First-principles data

We ran PBEsol on Lu2Si2O7 (Fd-3m) and found that its hole mass (harmonic mean over directions) is 1.316 m_e, its shear modulus (Hill average) is 146.8 GPa, its Young's modulus (Hill average) is 366.9 GPa, its elastic constant C11 is 458.0 GPa and its elastic constant C12 is 138.2 GPa. When Lu2Si2O7 (beta (type C), C2/m) is measured, the Young's modulus is 198 GPa (ceramic, 300 K, nanoindentation).

When Ag2B2STe2Se (C2, #5) is calculated with v2-sregTM, the hole mass (harmonic mean over directions) is 0.446 m_e.

We ran PBEsol on Pb5HgSe3Te3 (P3m1) and found that its hole mass (harmonic mean over directions) is 0.347 m_e.

When Li2AlO2F (P-3m1) is calculated with r2SCAN (remark: doubtful), the hole mass (harmonic mean over directions) is 1.186 m_e.

We ran r2SCAN on HfThCl8 (I-4m2, #119) and found that its hole mass (harmonic mean over directions) is 1.105 m_e and its highest zone-centre vibration of the computed cell is 348.2 cm⁻¹.

When KRbAsOF5 (Imm2, #44) is calculated with AM05 (remark: doubtful), the hole mass (harmonic mean over directions) is 4.121 m_e.

We ran LDA on AgGaSTe (I212121) (remark: doubtful) and found that its hole mass (harmonic mean over directions) is 0.569 m_e.

When Al4BAs5 (R3m) is calculated with PBEsol, the hole mass (harmonic mean over directions) is 0.174 m_e.

We ran r2SCAN on B3Al4P3As4 (R3m) and found that its hole mass (harmonic mean over directions) is 0.314 m_e.

When Cs2Li2PtO4 (C2/m) is calculated with r2SCAN, the hole mass (harmonic mean over directions) is 2.647 m_e.

When MgHfO3 (Cmcm) is calculated with LDA, the hole mass (harmonic mean over directions) is 0.835 m_e.

We ran PBEsol on LiAgIn2Se3Te (P1, #1) and found that its hole mass (harmonic mean over directions) is 0.240 m_e, its shear modulus (Hill average) is 13.39 GPa, its Young's modulus (Hill average) is 35.98 GPa, its Poisson's ratio (Hill average) is 0.344 and its longitudinal speed of sound in a polycrystal is 3.267 km/s.

We ran r2SCAN on In4AlSb5 (I-4m2, #119) and found that its hole mass (harmonic mean over directions) is 0.063 m_e.

When HgGaAlTe2Se2 (C2, #5) is calculated with r2SCAN+D3(BJ), the hole mass (harmonic mean over directions) is 0.295 m_e and the highest zone-centre vibration of the computed cell is 349.7 cm⁻¹.

We ran HSE06 on CdAl2GeSbAs3 (Cm) and found that its hole mass (harmonic mean over directions) is 0.190 m_e.

We ran BLYP on K2Pb2Se3 (C2/m) (remark: doubtful) and found that its hole mass (harmonic mean over directions) is 0.969 m_e.